Calculated properties

Crystal; Symmetry; Case; Functional; Remark; Result; lab value
Zn13Al2; R-3m; neutral aluminum-on-zinc antisite defect (AlZn) (9-fold site), 30-atom cell, Zn-rich growth conditions; r2SCAN; doubtful: the cells may differ in a second way, such as a distortion that only some of them made, so their differences needn't come from the stated change; ΔE_f -0.8 eV; -
TaRhCuNi3; R3m; -; PBEsol; -; "longitudinal wave speed c_L in a polycrystal 5.784 km/s; transverse acoustic velocity v_T in polycrystalline form 3.092 km/s; θ_D^el 449.6 K"; -
Mn2Co4AlGe; R-3m; molybdenum-for-manganese substitution (MoMn), 1 in every 8 substituted; r2SCAN; -; "density of states N(E) averaged over approximately E_F ± 0.4 eV 0.419 states/eV per atom; DOS spin polarization near E_F 51.32 %; net magnetic moment of the simulation cell (spin only) 35.11 μB; largest local spin magnetic moment μ_spin 3.197 μB"; -
ordered Sb2S0.5Te2.5; -; neutral vacancy on the antimony sublattice (VSb) (site 3 of 4) in a sheet, 20-atom supercell; HISS; doubtful; work function Φ 5.6 eV; -
L12 ZrPt3; Pm-3m; (111) facet, 9.2 Å thick; optB86b-vdW; doubtful: it includes the strain energy of another functional's geometry; surface energy per unit area 2.1 J m-2; -
stannite Cu2CdSiTe4; I-42m; Ru substituting for Cd, 1 in 4; r2SCAN+rVV10; doubtful: it includes the strain energy of another functional's geometry; energy of substitution 2.4 eV; -
NaZr2VF11; C2/m; tantalum-for-vanadium substitution (Ta_{V}), 1 in every 4 substituted; HSE06; -; "lattice constant a 9.246 Å; unit-cell edge length b 6.805 Å; c-axis lattice parameter 7.835 Å; average bond length at the dopant site (6 nearest neighbors) 2.165 Å; lattice volume change on a per-atom basis 0.779 %"; -
CoPt2Pd2; I4/mmm; (110) facet, 5.7 Å thick; r2SCAN; -; net magnetic moment μ 0.7 Bohr magnetons per atom; -
Rb2PdCl3I; Amm2; -; PBEsol; -; lowest optical phonon frequency at Γ (imaginary shown as negative) 42.90 cm⁻¹; -
Sr2Au2Bi; P4/mbm; -; r2SCAN; -; formation enthalpy -0.8 eV per atom; -
SrZnO2; Pnma; -; HSE06; -; calculated energy gap 3.8 eV; SrZnO2 (Pnma): band gap 3.95 eV (nanostructure, optical absorption edge)
FrAlGe; P4/nmm; (101) facet, 7.9 Å thick; r2SCAN; -; work function Φ 1.6 eV; -